Simulation summary

When Co2Ni8Pd in C2/m is calculated with r2SCAN, the compression modulus is 216 GPa. We ran r2SCAN on V2Mo6Cr in P-3m1 and found that its average volume of vanadium atoms by Bader partitioning is 11.2 Å3, its average volume of molybdenum atoms by Bader partitioning is 16.3 Å3 and its average volume of chromium atoms by Bader partitioning is 11.7 Å3. When Ti4V3 in P2_1/m is calculated with r2SCAN, the net magnetic moment μ is 0.00 μ_B/atom. When MnCr2VO6 in P1 is calculated with r2SCAN+U, the number of electrons in occupied 2p states per O atom is 5.0 and the oxygen 2p band centre (filled states only, valence band top at zero) is -4.56 eV. We ran r2SCAN on CePtIn in P-62m and found that its number of electrons in occupied 5s states per In atom is 1.1, its mean energy of the filled indium 5s states measured from the Fermi level is -5.66 eV, its number of electrons in occupied 5p states per In atom is 2.0 and its mean energy of the filled indium 5p states measured from the Fermi level is -2.49 eV. We ran r2SCAN on BaPdPtO6 in P312 and found that its net magnetic moment μ is 0.00 μ_B/atom. When MgTe (magnesium telluride) in Cmcm is calculated with r2SCAN with spin–orbit coupling, the valence-band spin splitting Δ_v is 0.00 meV, the linear-in-k valence-band spin-splitting parameter is 0.00 eV Å, the spin splitting of the conduction band is 0.00 meV and the conduction-band spin-splitting coefficient α is 0.00 eV Å. We ran r2SCAN on Ca2CuP in P21/m and found that its number of electrons in occupied 3d states per Cu atom is 9.8, its copper 3d band centre (filled states only, valence band top at zero) is -3.02 eV, its number of electrons in occupied 3p states per P atom is 4.8 and its phosphorus 3p band centre (filled states only, valence band top at zero) is -2.92 eV. When MgMnSe2 in R-3m is calculated with r2SCAN, the ΔE to next VB (same spin) is 0.00 eV. We ran r2SCAN on IrCuAg in P4/nmm and found that its abs. cross section per particle volume (small sphere in water, 400–700 nm) is 13 μm²/μm³ and its abs. cross section per particle volume (small sphere in water, 700–1350 nm) is 2.9 μm²/μm³. We ran r2SCAN on Hf4GaBi in I422 and found that its absolute value of the nuclear quadrupole coupling constant of gallium is 46.9 MHz, its highest-frequency Ga NQR line is 23.5 MHz, its electric field gradient V_zz at Bi is 34.6 ×10²¹ V/m², its bismuth electric field gradient (EFG) asymmetry parameter is 0.00, its absolute value of the nuclear quadrupole coupling constant of bismuth is 353 MHz and its highest-frequency Bi NQR line is 58.9 MHz. When Sr2RhO4 in I4/mmm is calculated with r2SCAN, the spectral reflectance R(λ) at 450 nm is 18 %, the spectral reflectance R(λ) at 550 nm is 21 %, the spectral reflectance R(λ) at 633 nm is 18 % and the spectral reflectance R(λ) at 650 nm is 18 %. We ran r2SCAN on SrPt2Si2 in P4/nmm and found that its electric field gradient V_zz at Sr is 2.02 ×10²¹ V/m², its strontium electric field gradient (EFG) asymmetry parameter is 0.00, its absolute value of the nuclear quadrupole coupling constant of strontium is 14.9 MHz and its highest-frequency Sr NQR line is 2.48 MHz. We ran r2SCAN on Sr2Zn5Ga3 in P-4m2 and found that its G is 28.8 GPa, its Young modulus is 74.2 GPa, its transverse contraction ratio is 0.29, its D_calc is 5.86 g/cm3, its bulk modulus B is 58.0 GPa and its elastic anisotropy (universal index) is 0.52. We ran r2SCAN+rVV10 on Ca3Te2 in R-3m and found that its electric field gradient V_zz at Te is 3.49 ×10²¹ V/m² and its tellurium electric field gradient (EFG) asymmetry parameter is 0.00. When Pb2Ir2O7 pyrochlore is calculated with r2SCAN, the ΔH_f is -1.10 eV atom⁻¹. When RbHg3F9 in P6/mmm is calculated with HSE06, the computed E_g is 0.00 eV. When Sr2ZnS3 in Pnma is calculated with HSE06, the computed E_g is 3.37 eV. We ran r2SCAN on SrFeOSe in Cmc2_1 and found that its nearest-neighbour bond length d(Fe–O) is 1.89 Å, its nearest-neighbour bond length d(Sr–O) is 2.48 Å and its nearest-neighbour bond length d(Fe–Se) is 2.59 Å. We ran r2SCAN on SrNb4O6 in P4/mmm and found that its mean atomic volume is 12.8 Å3/atom. We ran r2SCAN on Nb2Ge in I4/mcm and found that its interband contribution to ε_2 at 0.5 eV is 79, its interband contribution to ε_2 at 0.75 eV is 50, its interband contribution to ε_2 at 1 eV is 32, its interband contribution to ε_2 at 1.25 eV is 27, its interband contribution to ε_2 at 1.5 eV is 29 and its interband contribution to ε_2 at 2 eV is 25. When Y2CrSbO7 in Imma is calculated with r2SCAN+U, the effective mass of electrons along the crystallographic b axis is 0.60 m₀, the effective mass of electrons along the crystallographic c axis is 0.63 m₀ and the electron mass parallel to the a-axis is 0.95 m₀. We ran r2SCAN+rVV10 on C12H22O2 in P2_1 and found that its effective mass of electrons along the crystallographic b axis is 1.4 m₀ and its electron mass parallel to the a-axis is 3.9 m₀. When C2H5AgN2O5 in P21/c is calculated with r2SCAN+rVV10, the electric field gradient V_zz at Ag is -10.7 ×10²¹ V/m² and the silver electric field gradient (EFG) asymmetry parameter is 0.51. We ran r2SCAN on Ti3Ge in Cmcm and found that its ΔH_f is -0.46 eV atom⁻¹. When CaTiF6 in R-3 is calculated with r2SCAN shifted to the HSE06 gap, the n_o(589 nm) is 1.47 and the index of refraction along c at a wavelength of 589 nm is 1.48. We ran r2SCAN on Pu6VO12 in R-3 and found that its net magnetic moment μ is 1.53 μ_B/atom. We ran r2SCAN+rVV10 on C8H20Br2CoO6 in P-1 and found that its mean atomic volume is 9.3 Å3/atom. Experimentally, C8H20Br2CoO6 (P-1) has a volume of 9.81 Å³/atom (173 K, diffraction). When Rh5SnAs in P4/mmm is calculated with r2SCAN, the avg. Bader charge (Rh) is -0.21 e, the avg. Bader charge (Sn) is 0.92 e and the avg. Bader charge (As) is 0.13 e. We ran HSE06 on SrY2S4 in Pnma and found that its computed E_g is 2.76 eV. When it is measured, the band gap is 3.1 eV (orthorhombic). When RbTlZnI4 in P2_1/m is calculated with r2SCAN+rVV10, the mean atomic volume is 40.2 Å3/atom. We ran r2SCAN on Mg2Pd4Ga3 in C2/m and found that its elastic modulus c44 is 30.7 GPa, its elastic modulus c55 is 26.4 GPa, its elastic modulus c66 is 39.0 GPa, its elastic modulus c15 is -1.6 GPa, its elastic modulus c25 is 21.1 GPa and its elastic modulus c35 is 21.1 GPa.